Task: estimate the PBEsol result for a (11-20)-oriented surface of trigonal GaAlP2 (gallium aluminum phosphide) in P3m1 (9.6 Å thick film) (remark: doubtful: it includes the strain energy of another functional's geometry).
Answer: surface energy 0.86 J/m2

Task: estimate the PBE result for tetragonal Mo4FeCoB4 (molybdenum iron cobalt boride) in P4/m.
Answer: formation energy -0.44 eV/atom

Q: What does r2SCAN give for a (001)-oriented surface of ullmannite-type PdSbS (12.5 Å thick film)?
A: The ionization energy is 4.96 eV.

Q: What does PBE+D3(BJ) give for Ga8Se7S in Cm?
A: The volume is 24.2 Å³/atom.

Q: What does PBE give for a (11-20)-oriented surface of rhombohedral KGdOSe in R3m (5.8 Å thick film)?
A: The ionization energy is 4.06 eV.

Task: estimate the rev-vdW-DF2 result for a 2D sheet of rhombohedral GeBi2Te4 in R-3m (number of layers: 1).
Answer: calculated smallest direct gap 1.152 eV
When bulk GeBi2Te4 (R-3m) is measured, the band gap is 0.18 eV.

Task: estimate the PET-OMat-S+D3(BJ) (machine-learned potential) result for chalcopyrite-type LiPN2.
Answer: volume 9.1 Å³/atom
Measurements on it find a volume of 9.31 Å³/atom (diffraction).

Task: estimate the WC result for a (11-20)-oriented surface of hexagonal BiPd intermetallic in P63/mmc (8.5 Å thick film) (remark: doubtful).
Answer: density of states within about 0.2 eV of the Fermi level 0.570 states/eV per atom

Task: estimate the MACE-MPA-0 (machine-learned potential) result for tetragonal Si2CGe in I-42d.
Answer: formation energy 0.20 eV/atom

Q: What does vdW-DF-C09 give for a (110) film of GaP (about 8 Å thick)?
A: The electron affinity is 4.19 eV.

Task: estimate the PBEsol result for tetragonal HfTaNb2C4 (hafnium tantalum niobium carbide) in P4/mmm.
Answer: lattice constant a 4.481 Å and lattice constant c 4.482 Å

Q: What does LDA+U give for rhombohedral La2TiBiO6 (lanthanum titanium bismuth oxide) in R3?
A: The largest spin moment on one atom is 0.435 μB.

Q: What does HSE06 give for a (10-10)-oriented surface of InN (indium nitride) (9.3 Å thick film)?
A: The calculated smallest direct gap is 0.978 eV.
Experimentally, bulk InN (P63mc) has a band gap of 0.7 eV (300 K, direct).

Task: estimate the r2SCAN result for Al4P3As in Amm2.
Answer: lattice constant a 3.910 Å, lattice constant b 7.818 Å and lattice constant c 11.05 Å

Task: estimate the PBE result for trigonal Au5CuSn6 intermetallic in P-3m1 (remark: without LO-TO splitting).
Answer: highest zone-center phonon frequency 198 cm-1

Q: What does LDA give for a 2D sheet of 2H-WS2 (number of layers: 1)?
A: The calculated smallest direct gap is 1.996 eV.
As measured, bulk WS2 (P63/mmc) has a smallest direct gap of 2.0 eV (300 K, A exciton transition energy, exciton binding not added).

Task: estimate the LDA result for orthorhombic Cd4ZnTe5 (cadmium zinc telluride) in Imm2 (remark: doubtful: it includes the strain energy of another functional's geometry).
Answer: formation energy -0.25 eV/atom

Task: estimate the SevenNet-0+D3(BJ) (machine-learned potential) result for orthorhombic Al2PCl in Pmn21.
Answer: formation energy -0.57 eV/atom

Q: What does PBEsol give for monoclinic Hf5ZrN6 (hafnium zirconium nitride) in P2/m?
A: The density of states within about 0.4 eV of the Fermi level is 0.292 states/eV per atom.

Task: estimate the PBEsol result for HfZrSiGeO8 in I-4m2.
Answer: volume 11.2 Å³/atom

Task: estimate the EAM (force field) result for the (111) surface of L12 AuAg3 in Pm-3m (9.4 Å film).
Answer: surface energy 0.94 J/m2

Q: What does PBEsol give for HfTi2N3 in C2/c?
A: The calculated band gap is 0.00 eV.

Q: What does Stillinger-Weber (force field) give for rhombohedral ZnCd3Te3Se in R3m?
A: The volume is 30.9 Å³/atom.

Q: What does PBEsol give for a neutral missing Se atom (v_Se) (site 1 of 3) in monoclinic Sn4Se5S3 in Cm (24-site supercell)?
A: The calculated gap between filled and empty levels is 0.040 eV.

Task: estimate the PBE result for cubic Ag3NbS4 (silver niobium sulfide) in P-43m.
Answer: bulk modulus 23 GPa

Q: What does PBEsol give for a (110)-oriented surface of monoclinic CuP2 (copper phosphide) in P21/c (10.6 Å thick film)?
A: The calculated band gap is 0.00 eV.
In the lab, bulk CuP2 (P21/c) shows a band gap of 1.55 eV (optical absorption edge at room temperature).

Q: What does LDA give for Ga2Al4PAs5 in P3m1?
A: The lattice constant a is 3.941 Å and the lattice constant c is 19.49 Å.

Q: What does PBEsol give for monoclinic Sc4AlInN6 (scandium aluminum indium nitride) in C2/m?
A: The density is 5.113 g/cm³, the mean distance to the nearest neighbour is 2.162 Å, the lattice constant a is 5.468 Å, the lattice constant b is 9.368 Å, the lattice constant c is 5.459 Å and the β of the conventional cell is 109.6 °.

Q: What does PBEsol give for a (010)-oriented surface of orthorhombic GeSiO4 in Cmmm (9.2 Å thick film)?
A: The electron affinity is 5.53 eV.

Q: What does HSE06 give for monoclinic Ca2Ti2MnO8 (calcium titanium manganese oxide) in C2/m?
A: The net magnetic moment is 0.23 μB/atom.

Q: What does PET-OMat-S (machine-learned potential) give for a (100)-oriented surface of orthorhombic RuB2 (14.2 Å thick film)?
A: The surface energy is 2.38 J/m2.

Q: What does LDA give for a (11-20)-oriented surface of trigonal In2PSb in P3m1 (8.9 Å thick film)?
A: The calculated band gap is 0.89 eV.